{"formula": "Ag2Au2O4PbSn", "sg": "C2, No. 5", "xc": "PBEsol", "m_e* [m₀]": 0.41}
{"formula": "chalcopyrite CdGeP2", "sg": "I-42d", "case": "-1% uniaxial strain along [001]", "xc": "HSE06", "calculated electronic band gap [eV]": 1.7, "measured": "unstrained CdGeP2 (chalcopyrite, I-42d): band gap 1.8 eV (298 K)"}
{"formula": "F6GaMn", "sg": "R-3, No. 148", "xc": "WC", "average DOS within approximately ±0.2 eV of the Fermi level [states/eV per atom]": 0.420, "spin polarization ratio near the Fermi energy [%]": 100, "largest local spin magnetic moment μ_spin [μ_B]": 3.602}
{"formula": "Br6Cs2HgSn", "sg": "R-3, No. 148", "xc": "HISS", "calculated electronic band gap [eV]": 1.1}
{"formula": "trigonal selenium", "case": "-2.25% biaxial strain in the (10-10) plane", "xc": "HSE06+D3", "volume per atom [Å³ per atom]": 29, "measured": "unstrained Se (P3221): volume 27.10 Å³/atom (diffraction)"}
{"formula": "Zr2RhNiCu2Al2", "sg": "P-4m2", "xc": "PET-OMat-S (machine-learned potential)", "remark": "doubtful: the cell is unstable against strain in DFT", "elastic stiffness constant C44 [GPa]": 33.96, "VRH Poisson's ratio": 0.404, "v_L (polycrystal) [km/s]": 5.026, "aggregate shear-wave velocity V_S [km/s]": 2.017, "θ_D^el [K]": 274.7}
{"formula": "Rb2NiBr5", "sg": "I4mm", "case": "on the lattice of Cs2NiBr5", "xc": "PBEsol", "magnetization M [Bohr magnetons per atom]": 0.1}
{"formula": "Al2SSe2", "sg": "Imm2", "xc": "HLE17", "orientationally averaged effective hole mass (harmonic average) [m₀]": 1.579}
{"formula": "CdMg3Pd6Si2", "sg": "R3m, No. 160", "xc": "PET-MAD-S 1.6 (machine-learned potential)", "enthalpy of formation [eV per atom]": -0.6}
{"formula": "Sr2SnPbSi", "sg": "Pm", "xc": "PET-MAD-S 1.6 (machine-learned potential)", "K_0 [GPa]": 36}
{"formula": "Si6Ti2V", "sg": "C222, No. 21", "xc": "LAK", "average DOS within approximately ±0.2 eV of the Fermi level [states/eV per atom]": 0.308}
{"formula": "V3W", "sg": "Cmcm, No. 63", "xc": "PBEsol", "room-temperature resistivity [micro-ohm cm]": 17}